Task: estimate the DFT (r2SCAN) result for Cs2SrPbCl6 [P4/mmm].
Answer: theoretical E_g (direct) 3.214 eV

Q: What does B3LYP give for Ga4N6ScY [#8] ((100) biaxial strain, ε = +0.8%)?
A: The theoretical E_g (direct) is 4.353 eV.

Q: What does DFT-LDA give for CdMgSSe [#156] (uniaxially strained by +0.5% along [1-100])?
A: The volume is 24.7 Å3/atom.

Task: estimate the PET-OMat-S (machine-learned potential) result for As3GaIn2 [#44] (remark: without LO-TO splitting).
Answer: ω_max(Γ) 233 cm^-1

Q: What does PBE+D3 give for AsP2 [#12] (remark: doubtful: it includes the strain energy of another functional's geometry)?
A: The structural energy difference relative to the P21/m form is -51.37 meV atom⁻¹.

Task: estimate the DFT (PBEsol) result for ordered Sn0.25Ge0.125Si0.625 [#8] (uniaxially strained by +1% along [100]).
Answer: elastic strain energy 0.719 meV atom⁻¹ and uniaxial stress (tension positive) 1.036 GPa

Q: What does PET-MAD-S 1.6 (machine-learned potential) give for AuCu3-type Sn3Th ((001) biaxial strain, ε = -3%)?
A: The elastic strain energy is 10.35 meV atom⁻¹ and the average in-plane stress (tensile positive) is -2.594 GPa.

Task: estimate the DFT-LDA result for InN4Sc2Y [#160].
Answer: hole conductivity effective mass (directional harmonic mean) 0.401 m_e

Task: estimate the PBE0@PBE result for ordered Ga0.5Al1.5O3 [#146] (uniaxially strained by -1% along [0001]).
Answer: theoretical bandgap 7.07 eV
In the lab, Ga0.5Al1.5O3 (alloy, R-3c) shows a band gap of 7.88 eV (film, XPS energy-loss onset).

Task: estimate the optB88-vdW result for GeSSe [#10].
Answer: bulk elastic modulus 40 GPa

Task: estimate the Stillinger-Weber (force field) result for Hg4S3Te5Zn4 [#156].
Answer: elastic modulus C44 18.26 GPa, ν_H 0.361, longitudinal sound velocity v_l (polycrystalline) 3.573 km s⁻¹, polycrystalline transverse sound velocity 1.665 km s⁻¹ and Debye temperature from elastic wave velocities 185.8 K

Q: What does PBE+D3 give for anti-Ruddlesden-Popper OP2Sr4 ((001) biaxial strain, ε = +3%)?
A: The volume is 27.7 Å3/atom.

Q: What does DFT (PBEsol) give for BiSbSeTe2 [#8]?
A: The theoretical bandgap is 0.00 eV.

Task: estimate the DFT (r2SCAN) result for palmierite-type strontium orthovanadate.
Answer: volume 14.1 Å3/atom
In experiments on Sr3V2O8 (R-3m), the volume is 14.10 Å³/atom (diffraction).

Task: estimate the DFT (PBEsol) result for monoclinic NaOH [P21/m] (+1.5% biaxial strain in the (010) plane).
Answer: min. optical phonon freq. at Γ (imag. as negative) -346.6 cm^-1, mean clamped-ion dielectric constant 2.426 and direction-averaged n(0) 1.558
Measurements on unstrained NaOH (orthorhombic, Cmcm) find a refractive index of 1.47 (at 589 nm, middle principal value).

Q: What does DFT (PBE) give for AgAlCl6K2 [#225] ((001) biaxial strain, ε = +1.6%)?
A: The volume is 26.6 Å3/atom.

Task: estimate the DFT-LDA result for MoReS2Te2 [P-6m2] (at 4.5 GPa).
Answer: N(E) within ~0.2 eV of E_F 0.448 states/eV per atom

Task: estimate the PET-OMAD-S (machine-learned potential) result for WMoO4 [Cmmm].
Answer: min. optical phonon freq. at Γ (imag. as negative) 134.1 cm^-1

Task: estimate the BLYP result for cubic perovskite PTO (starting symmetry: Pmmm).
Answer: volume 12.8 Å3/atom
In the lab, PbTiO3 (P4mm) shows a volume of 12.66 Å³/atom (90 K, diffraction).

Q: What does rSCAN give for Cd2ClP [#166]?
A: The N(E) within ~0.2 eV of E_F is 0.144 states/eV per atom.

Q: What does DFT (r2SCAN) give for NaP2BiSe6 [P21] (remark: doubtful: it includes the strain energy of another functional's geometry)?
A: The formation enthalpy is -0.44 eV per atom.

Q: What does DFT (PBEsol) give for SrHfP2 [R-3m]?
A: The formation enthalpy is -1.24 eV per atom.

Task: estimate the DFT (r2SCAN) result for lithium tantalate (LiTaO3) [#127].
Answer: volume 11.4 Å3/atom
In experiments on LiTaO3 (R3c), the volume is 10.56 Å³/atom (diffraction).

Task: estimate the mBJ result for HfN2OZr [#8] ((010) biaxial strain, ε = +4.5%).
Answer: theoretical E_g (direct) 2.662 eV

Task: estimate the DFT (PBE) result for C6Ta5Zr [#164].
Answer: N(E) within ~0.4 eV of E_F 0.296 states/eV per atom

Task: estimate the DFT (PBE) result for InLi2Pd [#216].
Answer: N(E) within ~0.2 eV of E_F 0.378 states/eV per atom and mean Fermi velocity ⟨v_F⟩ 8.754 10⁵ m/s

Task: estimate the DFT (PBEsol) result for ordered Zr0.5Ti0.5N [#166] ((0001) biaxial strain, ε = +1%).
Answer: volume 10.7 Å3/atom

Q: What does DFT (PBE) give for ordered MgS0.5Te0.5 [#156]?
A: The theoretical E_g (direct) is 1.639 eV.

Task: estimate the DFT (r2SCAN) result for 19H-silicon carbide [#156] ((10-10) biaxial strain, ε = +2%).
Answer: elastic strain energy 14.22 meV atom⁻¹ and average in-plane stress (tensile positive) 10.76 GPa

Q: What does DFT (PBE) give for briartite (Cu2FeGeS4) (uniaxially strained by +1.6% along [001]) (remark: not the ground state)?
A: The mean transverse normal strain is -0.556 %.

Task: estimate the SevenNet-0 (machine-learned potential) result for O6Si2Sn [#15] ((100) biaxial strain, ε = -0.5%).
Answer: volume 12.5 Å3/atom

Q: What does DFT (PBE) give for MoTi [#65] ((001) biaxial strain, ε = +1%)?
A: The N(E) within ~0.2 eV of E_F is 1.168 states/eV per atom, the mean Fermi velocity ⟨v_F⟩ is 4.482 10⁵ m/s, the elastic strain energy is 2.022 meV atom⁻¹ and the average in-plane stress (tensile positive) is 2.367 GPa.